| Formula | Space group | Case | Theory | Mean atomic volume [Å^3/atom] | experiment |
|---|---|---|---|---|---|
| LiNi4O8 | C2/m | - | r²SCAN+U | 10 | - |
| Ba2SnB6O12 | R-3 | - | DFT-r2SCAN | 13 | - |
| InGaTeO6 | P-31c | non-spin-polarized | r²SCAN+rVV10 | 11 | - |
| Nb11RuSi24 | C2 | - | DFT-r2SCAN | 15 | - |
| Ir8ZnGa5As | P4mm | - | DFT-r2SCAN | 14 | - |
| CsTiO2 | I-42d | - | r²SCAN+U | 19 | - |
| CaPd3O4 | Pm-3n | - | DFT-r2SCAN | 12 | volume = 11.86 Å³/atom (diffraction) |
| Sr20Ge11 | Amm2 | - | DFT-r2SCAN | 34 | - |